Calculated properties

| compound | symmetry | case | method | remark | result | experiment |
|---|---|---|---|---|---|---|
| MgLaNi2Al2 | P-3m1 | - | GGA-PBEsol | - | density of states within about 0.2 eV of the Fermi level 0.687 states/eV per atom | - |
| trigonal Nb<sub>6</sub>Mg<sub>3</sub>O<sub>11</sub> | P-3m1, #164 | biaxial ε<sub>∥</sub> = -0.75%, (0001) plane | HSE | - | theoretical smallest direct gap 1.705 eV; energy relative to the unstrained cell 1.809 meV/atom; mean in-plane stress, positive in tension -3.038 GPa | - |
| HgCu4S5 | I-4 | - | revTPSS | doubtful: it includes the strain energy of another functional's geometry | formation energy -0.03 eV per atom | - |
| Zr3W2 | I4/mmm | +0.8% uniaxial strain along [001] | OFR2 | - | density of states within about 0.2 eV of the Fermi level 1.480 states/eV per atom; energy relative to the unstrained cell 0.200 meV/atom; uniaxial stress, positive in tension 0.719 GPa | - |
| B2 FeCo | - | +0.8% [001] uniaxial strain | GGA-PBEsol | - | volume 11.0 Å³ per atom | unstrained FeCo (Pm-3m): volume = 11.66 Å³/atom (diffraction) |
| monoclinic TiHfSSe<sub>2</sub>Te | Pm, #6 | [001]–[010] shear strain: +4.5% | PBEsol+DMFT | - | largest lasting moment of a d shell in the paramagnet 0.057 μB; largest instantaneous moment of a d shell 1.486 μB; mass enhancement of the quasiparticles 1.083 | - |
| trigonal In<sub>4</sub>TeSe<sub>2</sub>S | P3m1, #156 | - | SevenNet-l3i5+D3(BJ) (machine-learned potential) | - | lowest optical phonon at the zone centre (negative if imaginary) 15.79 cm⁻¹ | - |
| hexagonal Sn<sub>3</sub>Rh<sub>6</sub>SrP | P-6m2, #187 | - | GGA-PBEsol | - | volume 17.0 Å³ per atom | - |